DFT results

Li$_{2}$CrO$_{2}$F (C2/m) | DFT-r2SCAN | maximum atom-resolved spin moment: 2.830 μ_B
CoRh2O4 (Fd-3m) | DFT-PBEsol | maximum atom-resolved spin moment: 2.202 μ_B; vs expt.: ordered moment 3.11 μB (for Co, at 4 K, by neutron diffraction, on a powder)